pyrite-type AuSb2(001) slab, 10.2 Å film; PBE; work function φ 4.28 eV
NbRu5Ti4(101) slab [No. 83], 11.2 Å film; LDA; work function φ 3.61 eV
IrNiSi2Ti2(100) slab [No. 31], 3.7 Å film; PBEsol; work function φ 4.58 eV
GeRu2Si(100) slab [No. 4], 9.6 Å film; PBE; work function φ 4.58 eV
half-Heusler HfNiSi(110) slab, 10.1 Å film; PW91; work function φ 3.67 eV
CoMo(101) slab [No. 123], 4.3 Å film; r2SCAN; work function φ 4.89 eV
BiIn(100) slab [No. 129], 12.2 Å film; RPBE; work function φ 3.60 eV
In, (001) slab, about 13 Å thick, with Sb for the outermost In; PBE; work function φ 4.57 eV
SSeSn2Te2, two-dimensional crystal; RPBE+D3; work function φ 5.05 eV
rock-salt OZn(110) slab [No. 225], 7.7 Å film; PBE; work function φ 5.01 eV [experiment: OZn (wurtzite, P63mc): work function = 4.08 eV]
AgCo, (11-20) slab, about 8 Å thick ({110} on the underlying cubic axes); PBE; work function φ 4.17 eV
MoSi4W(100) slab [No. 12], 3.9 Å film; WC; work function φ 4.50 eV
4H-Ag(0001) slab, 4.7 Å film; PBE+D4 (remark: doubtful: the k-mesh, or the interpolation on it, may be too coarse); work function φ 4.45 eV [experiment: Ag (phase not stated): work function = 4.43 eV (approximate, surface-state dependent, photoelectric effect)]
AlCu(11-20) slab [No. 187], 8.4 Å film; PBEsol; work function φ 4.19 eV
S2Ti [No. 164], two-dimensional crystal, 5 layers; LDA; work function φ 5.92 eV
CuSnO2 [P4mm], sheet, 3 layers; rev-vdW-DF2 (remark: doubtful); work function φ 5.38 eV